Calculations on NbMg3O4 (I-43m) with r²SCAN yield an average volume per atom of 9.8 A^3/atom.

With r²SCAN, we obtain for Mo3Mn2C (I4/mmm) an average volume per atom of 13.6 A^3/atom.

Calculations on RuScN (Pmma) with r²SCAN yield an average volume per atom of 12.1 A^3/atom.

With r²SCAN+rVV10, we obtain for Sb2SiSe5 (P21/c) an average volume per atom of 28.0 A^3/atom.

With r²SCAN, we obtain for Ge3MoN3 (P-1) an average volume per atom of 14.4 A^3/atom.

With r²SCAN+U+rVV10, we obtain for Co3TeO5 (P-1) an average volume per atom of 11.7 A^3/atom.

With r²SCAN, we obtain for Sn2CaBaSb4 (Cmme) an average volume per atom of 31.9 A^3/atom.

Calculations on Sc2Si2N4Se (P4/n) with r²SCAN+rVV10 yield an average volume per atom of 15.0 A^3/atom.

With r²SCAN+rVV10, we obtain for Co2Sb2Se5 (Pmn21) an average volume per atom of 21.1 A^3/atom.

Calculations on Ga9Fe19O40 (C2) with r²SCAN+U yield an average volume per atom of 10.8 A^3/atom.

Calculations on AlNb2Ti (R-3m) with r²SCAN yield an average volume per atom of 17.1 A^3/atom.

Calculations on BeSr2Ba2O5 (P-1) with r²SCAN yield an average volume per atom of 16.4 A^3/atom.

With r²SCAN+U, we obtain for WBiO4 (P-1) an average volume per atom of 13.5 A^3/atom.

Calculations on MoNbZrN5 (C2/m) (without spin polarization) with r²SCAN yield an average volume per atom of 12.9 A^3/atom.

With r²SCAN, we obtain for NbRuGaO6 (P-1) an average volume per atom of 10.6 A^3/atom.

Calculations on Y6O6Te2ClF (R3m) with r²SCAN+rVV10 yield an average volume per atom of 17.8 A^3/atom.

Calculations on MnZn3PrN4 (C2/m) with r²SCAN yield an average volume per atom of 12.6 A^3/atom.

With r²SCAN+U, we obtain for AlCr4O12 (R3c) an average volume per atom of 14.7 A^3/atom.

With r²SCAN, we obtain for Co2In2Si3 (P-3m1) an average volume per atom of 16.2 A^3/atom.

With r²SCAN+rVV10, we obtain for Rh5As2 (P4/nmm) an average volume per atom of 15.0 A^3/atom.

Calculations on TiPt6In (Fm-3m) with r²SCAN yield an average volume per atom of 15.7 A^3/atom.

Calculations on Al2Zn2HgNb2Si2 (Cmcm) with r²SCAN yield an average volume per atom of 16.4 A^3/atom.

Calculations on Nb3GaN6 (P1) with r²SCAN yield an average volume per atom of 12.5 A^3/atom.

With r²SCAN, we obtain for MnCoNaRbSe3 (Cmc21) an average volume per atom of 27.3 A^3/atom.

With r²SCAN+rVV10, we obtain for ZrNi2S4 (P21/m) an average volume per atom of 16.3 A^3/atom.

With r²SCAN, we obtain for SnAlNi3 (P-3m1) an average volume per atom of 13.6 A^3/atom.

Calculations on K4BN2Cl (Cmmm) (without spin polarization) with r²SCAN yield an average volume per atom of 22.6 A^3/atom.

Calculations on V2Nb2Eu (P21/c) with r²SCAN yield an average volume per atom of 21.3 A^3/atom.

With r²SCAN, we obtain for Ti2TaC (Fddd) (no spin) an average volume per atom of 14.6 A^3/atom.

With r²SCAN, we obtain for CdMgSi (P2/m) an average volume per atom of 20.8 A^3/atom.

With r²SCAN, we obtain for FeMn3Nb2 (P63/mmc) an average volume per atom of 13.9 A^3/atom.

Calculations on molybdenum dioxide (P63/mmc) with r²SCAN+rVV10 yield an average volume per atom of 11.2 A^3/atom. Measurements on MoO2 (P21/c) find a volume of 10.83 Å³/atom (diffraction).